At the DFT (PBEsol) level, the (110) face of monoclinic Cu3Ag2F8 (space group C2/m) (10.2 Å thin film) shows an EA of 6.16 eV. According to HISS, an atomically thin sheet of Hf5S7Se3 has an ionization energy of 6.96 eV. At the hybrid DFT (HSE06) level, the (010) face of orthorhombic SnCa2Se4 (space group Pbam) (5.8 Å thin film) shows an EA of 3.91 eV. According to hybrid DFT (HSE06), the (10-11) surface of Hf10Ga6C (space group P-31m) (8.7 Å film) (remark: doubtful: it includes the strain energy of another functional's geometry) has a specific surface energy of 2.08 J/m². At the DFT (r2SCAN) level, Ti substituting for In in In4PAs2Sb (space group I-42m) (1 in 16) shows a total magnetic moment per cell of 0.936 μ_B and a largest single-site spin moment (m_max) of 0.800 μ_B. According to AM05, orthorhombic perovskite GaYO3 has a calculated widest DOS gap near the Fermi level EF of 3.988 eV and a calculated energy gap between occupied and unoccupied states of 3.988 eV. According to DFT (r2SCAN), neutral C in an interstitial position in tetragonal SnTi8 (space group I4/mmm) (Sn-rich limit, 27-atom supercell) has a ΔEf of -2.10 eV. At the DFT (r2SCAN) level, the (11-20) face of epsilon-In2S3 (9.9 Å thin film) shows an ionization energy of 6.43 eV. According to DFT (PBEsol), the (100) face of orthorhombic HfO2 (space group Pmn21) (5.1 Å thin film) has an EA of 2.42 eV. In the lab, HfO2 (phase not stated) shows an electron affinity of 2.5 eV. According to MS2, the (100) face of orthorhombic Al4InP2As3 (space group Imm2) (8.0 Å thin film) has an ionization energy of 5.29 eV. At the SG4 level, Ba4Ga6Al8SiGe (space group I-42m) shows a mixing enthalpy with respect to P-4m2 Ba2Ga3Al4Ge and P-4m2 Ba2Ga3Al4Si of -0.399 meV atom⁻¹. At the r²SCAN+rVV10 level, the (0001) face of rhombohedral Fe2Ru2V3 (space group R-3m) (11.8 Å thin film) (remark: doubtful) shows an electron work function of 4.33 eV. At the LDA+SOC level, the (110) face of tetragonal Y2TeSe (space group P4mm) (14.5 Å thin film) shows a near-Fermi-level density of states (DOS, window half-width ≈ 0.2 eV) of 0.530 states/eV per atom. At the DFT (PBEsol) level, a (010) film of AuAsTe (about 8 Å thick (on the ordered crystal's own axes)) shows a lattice parameter a of 4.696 angstrom, a b-axis length of 7.377 angstrom, an average nearest-neighbor distance ⟨dNN⟩ of 2.591 angstrom and an out-of-plane distance between the outermost atoms of 6.549 angstrom. At the GAM level, a (10-10)-oriented slab of Ag6CaSr2 (film thickness ca. 7 Å, Miller–Bravais indices {11-20} in the underlying hexagonal lattice) shows a calculated band gap of 0.00 eV. At the DFT (r2SCAN) level, tetragonal ZnCdO2 (space group I-42d) shows a lattice parameter a of 4.872 angstrom and a length of lattice vector c of 9.319 angstrom. According to DFT (r2SCAN), the (11-20) face of trigonal Ba2NH (space group P-3m1) (5.8 Å thin film) has a calculated band gap of 0.81 eV. According to PET-OMat-S (machine-learned potential), the (110) face of tetragonal FeHfScMg (space group P4mm) (6.5 Å thin film) has a specific surface energy of 1.22 J/m². According to WC, a (001)-oriented slab of GdP (approx. thickness 8 Å, Y instead of the outermost Gd) has a magnetic moment per atom of 1.17 μB/atom. According to r²SCAN+SOC, substitutional Se on the Te site (site 1 of 3) in triclinic Sc4STe5 (space group P-1) (substitution level 1/15) (remark: doubtful: it includes the strain energy of another functional's geometry) has a ΔE_sub of -0.75 eV. According to hybrid DFT (HSE06), substitutional Cu on the Ta site (3-fold site) in hexagonal perovskite Ta4Ba5O15 (substitution level 1/4) has a calculated widest DOS gap near the Fermi level EF of 2.932 eV and a calculated energy gap between occupied and unoccupied states of 1.339 eV. Experimentally, undoped Ta4Ba5O15 (P-3m1) has a band gap of 3.98 eV (powder, UV-vis diffuse reflectance). According to DFT (PBEsol), tetragonal Pt6CrY (space group P4/mmm) has a near-Fermi-level density of states (DOS, window half-width ≈ 0.4 eV) of 0.948 states/eV per atom, a spin polarization around the Fermi energy of 45.00 % and a largest single-site spin moment (m_max) of 2.568 μ_B. According to DFT (r2SCAN), Cd substituting for Al (14-fold site) in LaCr4Al8 (space group C2/m) (1 in 16) (remark: doubtful) has a near-Fermi-level density of states (DOS, window half-width ≈ 0.4 eV) of 0.508 states/eV per atom, a spin polarization around the Fermi energy of -0.16 %, a total magnetic moment per cell of 0.162 μ_B and a largest single-site spin moment (m_max) of 2.864 μ_B. According to r²SCAN+D3(BJ)-ATM, As substituting for N (site 1 of 4) in Hf4ZrCN4 (space group I4mm) (1 in 20) (remark: doubtful: it includes the strain energy of another functional's geometry) has a ΔE_sub of 5.04 eV. According to DFT (PBEsol), Ru5Ir4 (space group I4/mmm) has a cell volume per atom of 13.6 A^3/atom. At the r²SCAN+D3(BJ) level, trigonal GaIn7Te3Se5 (space group P3m1) shows a calculated widest DOS gap near the Fermi level EF of 0.394 eV and a calculated energy gap between occupied and unoccupied states of 0.394 eV. At the hybrid DFT (HSE06) level, triclinic V5O12 (space group P1) (remark: doubtful) shows a calculated widest DOS gap near the Fermi level EF of 2.495 eV. According to GAM, cubic WTa (space group Fd-3m) has a near-Fermi-level density of states (DOS, window half-width ≈ 0.2 eV) of 0.758 states/eV per atom and an average vF of 6.221 10⁵ m/s. At the MS-B86bl level, the (11-20) face of hexagonal PtSrSb (space group P-6m2) (11.3 Å thin film) shows a near-Fermi-level density of states (DOS, window half-width ≈ 0.2 eV) of 0.466 states/eV per atom. According to DFT (r2SCAN), the (10-11) face of hexagonal Gd2O2S (11.8 Å thin film) has a magnetic moment per atom of 2.80 μB/atom. At the M05-2X level, Cu2HgSiS2TeSe (space group P1) shows a calculated band gap of 3.65 eV. At the DFT (r2SCAN) level, a neutral Ni-on-Mg antisite (next to 3 Hf, 1 Mg and 12 Ni) in monoclinic Ni8HfMg3 (space group Cm) (36-site supercell) shows a near-Fermi-level density of states (DOS, window half-width ≈ 0.4 eV) of 0.906 states/eV per atom.